{"compound": "NbCo3", "space_group": "I4/mmm", "method": "GGA-PBEsol", "electronic density of states near the Fermi level (within about 0.2 eV) [states/eV per atom]": 1.126, "average Fermi velocity [10⁵ m/s]": 2.414, "spin polarisation of the electronic states near the Fermi level [%]": -26.94, "highest spin magnetic moment among all atomic sites [μB]": 0.864, "E_MAE (easy axis > 0) [meV atom⁻¹]": 0.037, "E_MCA/V (easy axis positive) [MJ/m³]": 0.505}
{"compound": "K2TeCl4I2", "space_group": "I4/mmm", "method": "DD-RSH-CAM", "calculated minimum direct band gap [eV]": 3.485}
{"compound": "Ti2Pd2GaSb", "space_group": "Ama2", "system": "at 10 GPa", "method": "mBJ", "calculated energy band gap [eV]": 0.63}
{"compound": "C4H8N2O2Se", "space_group": "P-1", "system": "+1.5% uniaxial strain along [010]", "method": "r2SCAN+D3(BJ)", "remark": "doubtful", "harmonic average of the effective mass of holes over crystal directions [m_e]": 3.893}
{"compound": "CaYCu2Sn2", "space_group": "P-3m1", "method": "SOGGA", "formation enthalpy [eV per atom]": -0.56}
{"compound": "chloranil (C6Cl4O2)", "method": "SevenNet-l3i5+D3(BJ) (machine-learned potential)", "average volume per atom [A^3/atom]": 17.1, "expt.": "volume 17.01 Å³/atom (100 K, diffraction)"}
{"compound": "La4Al2O", "space_group": "I4/mmm", "method": "MACE-MPA-0 (machine-learned potential)", "incompressibility [GPa]": 50}
{"compound": "Bi3O4Br", "space_group": "P4/mmm", "method": "DD-RSH-CAM", "calculated energy band gap [eV]": 2.47}
{"compound": "Ta3Mn8Zn", "space_group": "P3m1", "method": "GGA-PBEsol", "average volume per atom [A^3/atom]": 12.4}
{"compound": "double perovskite Ba2LuBiO6", "method": "r²SCAN", "average volume per atom [A^3/atom]": 15.6}
{"compound": "Na2PdI6", "space_group": "R-3", "method": "r2SCAN+D3(BJ)", "remark": "without LO-TO splitting", "highest-frequency Γ mode without LO–TO splitting [1/cm]": 197}
{"compound": "manganese monogermanide", "space_group": "P6/mmm", "system": "spins ferromagnetic", "method": "HSE12s", "electronic density of states near the Fermi level (within about 0.4 eV) [states/eV per atom]": 0.363, "spin polarisation of the electronic states near the Fermi level [%]": -2.02, "highest spin magnetic moment among all atomic sites [μB]": 4.371, "expt.": "MnGe (B20 cubic, P213): ordered moment 1.83 μB (for Mn, 10 K, neutron powder diffraction)"}
{"compound": "Sn2Te3", "space_group": "R-3m", "system": "-1.5% biaxial strain in the (0001) plane", "method": "r2SCAN+rVV10", "remark": "doubtful: it relaxed to a cell whose proportions differ from the given one's by over 8%", "average volume per atom [A^3/atom]": 32.2}
{"compound": "CaNi2As2", "space_group": "P4/nmm", "system": "-1.5% biaxial strain in the (001) plane", "method": "PET-OMAD-S (machine-learned potential)", "elastic strain energy [meV atom⁻¹]": 2.887, "average in-plane stress (σxx + σyy)/2 (tensile > 0) [GPa]": -1.940}
{"compound": "cubic potassium tantalate", "method": "HSE", "remark": "doubtful", "harmonic average of the effective mass of holes over crystal directions [m_e]": 1.393}
{"compound": "MgRuCo2C", "space_group": "P4/mmm", "system": "+3% biaxial strain in the (001) plane, other dimensions held", "method": "r²SCAN", "remark": "doubtful: the run may have ended in a false, metastable or unconverged electronic or spin state", "total magnetic moment per atom [μB/atom]": 0.61}